Mn3Fe9Co4 [Pmmm], +0.75% uniaxial strain along [001] | PBE | density of states within about 0.4 eV of the Fermi level 0.979 states/eV per atom | spin polarisation near the Fermi level 15.05 % | largest spin moment on one atom 2.446 μB | energy relative to the unstrained cell 0.336 meV/atom | uniaxial stress, positive in tension 1.200 GPa
Nb5N6 [P63/mcm] | PBE (remark: doubtful) | density of states within about 0.4 eV of the Fermi level 0.287 states/eV per atom
TaMoPt4Si6 [Pm] | r2SCAN | density of states within about 0.4 eV of the Fermi level 0.210 states/eV per atom
ordered ReS1.25Te0.75 [Pm] | LDA | density of states within about 0.4 eV of the Fermi level 0.339 states/eV per atom
Zr4O7Te [Pmm2], +1.2% uniaxial strain along [010] | PBEsol | density of states within about 0.4 eV of the Fermi level 0.070 states/eV per atom | energy relative to the unstrained cell 1.212 meV/atom | uniaxial stress, positive in tension 1.953 GPa
MnFe6Co [P4/mmm], P4/mmm site ordering, fraction of unlike pairs = 100% | r2SCAN+rVV10 | density of states within about 0.4 eV of the Fermi level 0.725 states/eV per atom | spin polarisation near the Fermi level -43.75 % | largest spin moment on one atom 3.057 μB
ZrPtSe4 [P-3m1] | PBE+D3(BJ) | density of states within about 0.4 eV of the Fermi level 0.183 states/eV per atom
SnSi2 [C2/m], ε_[001] = -1%, uniaxial | PBE | density of states within about 0.4 eV of the Fermi level 0.142 states/eV per atom | energy relative to the unstrained cell 0.773 meV/atom | uniaxial stress, positive in tension -0.886 GPa
Ru3NiPt2Al6 [Cmmm] | TPSS | density of states within about 0.4 eV of the Fermi level 0.280 states/eV per atom
ordered Nb0.75Ta0.25Co3 [P4/mmm] | PBE | density of states within about 0.4 eV of the Fermi level 1.088 states/eV per atom
IrPd2Ni5Si8 [Pm] | r2SCAN+SOC | density of states within about 0.4 eV of the Fermi level 0.286 states/eV per atom
Sb4NCl [P3m1] | optB88-vdW | density of states within about 0.4 eV of the Fermi level 0.387 states/eV per atom
CrTiCN [Cm], +3.6% uniaxial strain along [010] | PBE | density of states within about 0.4 eV of the Fermi level 0.291 states/eV per atom | largest spin moment on one atom 1.961 μB | energy relative to the unstrained cell 16.35 meV/atom | uniaxial stress, positive in tension 15.61 GPa
Au4In7Sb [Amm2], ε_[010] = +3%, uniaxial | PBEsol | density of states within about 0.4 eV of the Fermi level 0.333 states/eV per atom | energy relative to the unstrained cell 4.134 meV/atom | uniaxial stress, positive in tension 1.766 GPa
Co3NiSi8 [Pm-3m] | WC | density of states within about 0.4 eV of the Fermi level 0.293 states/eV per atom
Au2In3Sn [R-3m], R-3m order with 50% unlike pairs | PBEsol | density of states within about 0.4 eV of the Fermi level 0.330 states/eV per atom | energy relative to the R3m order -0.540 meV/atom
Na2VAlO4 [C2/m], FM ordering | revPBE | density of states within about 0.4 eV of the Fermi level 0.284 states/eV per atom | spin polarisation near the Fermi level 99.63 % | largest spin moment on one atom 1.499 μB
LuSbAs [C2], +1.5% uniaxial strain along [010] | PBEsol | density of states within about 0.4 eV of the Fermi level 0.291 states/eV per atom | energy relative to the unstrained cell 1.749 meV/atom | uniaxial stress, positive in tension 1.782 GPa
Ba3Mg2Zr3Sb10 [Amm2] | PBE | density of states within about 0.4 eV of the Fermi level 0.560 states/eV per atom
YFe2 [P63/mmc], +2.25% biaxial strain in the (0001) plane | PBEsol | density of states within about 0.4 eV of the Fermi level 1.054 states/eV per atom | spin polarisation near the Fermi level -17.66 % | largest spin moment on one atom 1.832 μB | energy relative to the unstrained cell 8.262 meV/atom | mean in-plane stress, positive in tension 3.562 GPa [experimental value: unstrained YFe2 (cubic, Fd-3m): ordered moment 1.77 μB (for Fe, from net magnetization and neutron Y moment)]
Pt8GeSi7 [Pm], -3% uniaxial strain along [001], other dimensions held | PBEsol | density of states within about 0.4 eV of the Fermi level 0.244 states/eV per atom | energy relative to the unstrained cell 13.43 meV/atom | uniaxial stress, positive in tension -9.670 GPa
NbSi2C3 [P3m1], on the lattice of TiSi2C3 | PBEsol (remark: doubtful: the average over energy may be far from the value at the Fermi level itself, and can even change the other way) | density of states within about 0.4 eV of the Fermi level 0.273 states/eV per atom
C14 YOs2 [P63/mmc] | r2SCAN | density of states within about 0.4 eV of the Fermi level 0.866 states/eV per atom
AuCuSn2 [P3m1] | PBEsol | density of states within about 0.4 eV of the Fermi level 0.337 states/eV per atom
ordered Ta0.25Nb0.75O2 [Pmmm], +1.5% biaxial (001) strain at constant perpendicular cell length | PBEsol | density of states within about 0.4 eV of the Fermi level 0.491 states/eV per atom | energy relative to the unstrained cell 9.469 meV/atom | mean in-plane stress, positive in tension 8.845 GPa
Ag5Hg [P3m1] | LDA | density of states within about 0.4 eV of the Fermi level 0.274 states/eV per atom
Zr4Ir7Co [C2/m] | r2SCAN | density of states within about 0.4 eV of the Fermi level 0.930 states/eV per atom
La3Ir8Ag [R3m], +1.5% biaxial (0001) strain at constant perpendicular cell length | PBE | density of states within about 0.4 eV of the Fermi level 0.783 states/eV per atom
Ta3Zr2CrN6 [P3m1] | PBEsol | density of states within about 0.4 eV of the Fermi level 0.437 states/eV per atom | spin polarisation near the Fermi level 11.09 % | largest spin moment on one atom 2.248 μB
WAsI [Pm], -4.5% biaxial strain in the (001) plane, other dimensions held | r2SCAN+rVV10 | density of states within about 0.4 eV of the Fermi level 0.440 states/eV per atom
LiFeS2 [C2/m] | PBEsol (remark: doubtful) | density of states within about 0.4 eV of the Fermi level 0.725 states/eV per atom
ZrFe6Ge6 [P6/mmm], [1-100], [11-20] shear strain component = +4.5% | LDA | density of states within about 0.4 eV of the Fermi level 1.022 states/eV per atom | spin polarisation near the Fermi level -35.68 % | largest spin moment on one atom 1.480 μB [experimental value: unstrained ZrFe6Ge6 (P6/mmm): ordered moment 1.96 μB (for Fe, 2 K, powder neutron diffraction)]